Calculated properties

* Hf2Sn2Se3S5 (space group Cm), sheet, 1 layer: MACE-MPA-0+D3(BJ) (machine-learned potential) cleavage energy 0.4 J m⁻²
* 2H beta-gallium(II) selenide, 2D sheet, 3-layer slab: HSE06@PBE theoretical band gap 2.0 eV [measured: GaSe (P63/mmc): band gap = 3.5 eV (film, doped, 1 layer, 77 K, scanning tunnelling spectroscopy)]